Calculated properties

Crystal  Symmetry  System  Theory  Result  expt.
SbFeO2F2  C2/c  -  HSE06  calculated lowest direct bandgap 2.319 eV; largest on-site spin moment 4.282 Bohr magnetons  -
ordered Sc0.75Al0.25N  I4/mmm  -  HSEsol  calculated lowest direct bandgap 1.363 eV  -
ordered Ge0.5Sn2.5N4  F-43m  -  HSE06@PBE  calculated lowest direct bandgap 1.456 eV  -
wurtzite AlN  P63mc  +0.75% biaxial strain in the (0001) plane  GW (G₀W₀@PBEsol)  calculated lowest direct bandgap 5.764 eV  unstrained AlN (wurtzite, P63mc): band gap 5.9 eV (300 K)
LaTaN2O  Fmmm  +2% uniaxial strain along [010]  AM05  calculated lowest direct bandgap 0.708 eV  unstrained LaTaN2O (alloy, Imma): band gap 2.0 eV (optical measurement)
K2NaNb3O9  P3m1  -  PBE  calculated lowest direct bandgap 2.639 eV  -
ordered W0.75Mo0.25S2  Pmm2  -  rev-vdW-DF2  calculated lowest direct bandgap 1.455 eV  W0.75Mo0.25S2 (alloy, P63/mmc): optical gap 1.9 eV (1 layer, reflectance contrast at room temperature)
Cd5Pb3Te8  Cm  cell parameters taken from Cd5Hg3Te8  HSE06@PBE  calculated lowest direct bandgap 1.442 eV  -
Li4InVO6  Cm  ε_biax = +1% in the (001) plane, all other strains zero  GW (G₀W₀@PBE)  calculated lowest direct bandgap 5.208 eV  -
ZrTiO4  P-4m2  -  PBE  calculated lowest direct bandgap 2.447 eV  ZrTiO4 (alloy, Pbcn): band gap 3.65 eV (diffuse reflectance at room temperature)
ordered Ge0.25Si0.75O2  P-4  ε_biax = +2.4% in the (001) plane, all other strains zero  PBE  calculated lowest direct bandgap 5.489 eV  -
CdGeO3  R-3c  biaxially strained by -1% in the (0001) plane  HSE06@PBE  calculated lowest direct bandgap 2.848 eV  -
Ga2AlN3  P3m1  P3m1-ordered, unlike-pair fraction 17%  PBEsol  calculated lowest direct bandgap 2.341 eV  Ga2AlN3 (alloy, P63mc): band gap 4.09 eV (film, photoluminescence peak)
Sc2BAlN4  P4/mmm  -  HSE06  calculated lowest direct bandgap 1.680 eV  -
antipolar orthorhombic ZrO2  -  -  HSE06@PBE  calculated lowest direct bandgap 5.578 eV  ZrO2 (monoclinic, P21/c): smallest direct gap 5.3 eV (electron energy loss spectroscopy)
HfSiO4  C2/m  -  HSE06  calculated lowest direct bandgap 5.931 eV  -